| crystal | space group | case | measured | functional | mean atomic volume [Å³/atom] |
|---|---|---|---|---|---|
| SnSi5 | I-4m2 | -1.5% biaxial strain in the (001) plane | - | DFT (PBEsol) | 21.8 |
| Be2SeS | P-4m2 | 4 + 4 superlattice | - | PET-OMAD-S (machine-learned potential) | 15.5 |
| Li3Sb | Fm-3m | uniaxially strained by -0.5% along [111] | unstrained Li3Sb (Fm-3m): volume = 17.64 Å³/atom (diffraction) | revTPSS | 17.0 |
| Ba2ZnWO6 | Fm-3m | - | volume = 13.37 Å³/atom (diffraction) | DFT (PBEsol) | 13.2 |
| ordered Hf0.5Ti0.5N | P4/mmm | m/n superlattice, m = 1, n = 1 | - | DFT (r2SCAN) | 10.7 |
| CsCl-type LuMg | - | - | volume = 25.89 Å³/atom (diffraction) | DFT (LDA) | 23.6 |
| TiHfCO | P4/mmm | - | - | DFT (r2SCAN) | 11.0 |
| AlAs | - | under biaxial strain of +0.8% in the (111) plane | unstrained AlAs (F-43m): volume = 22.67 Å³/atom (diffraction) | PBE+D3 | 23.4 |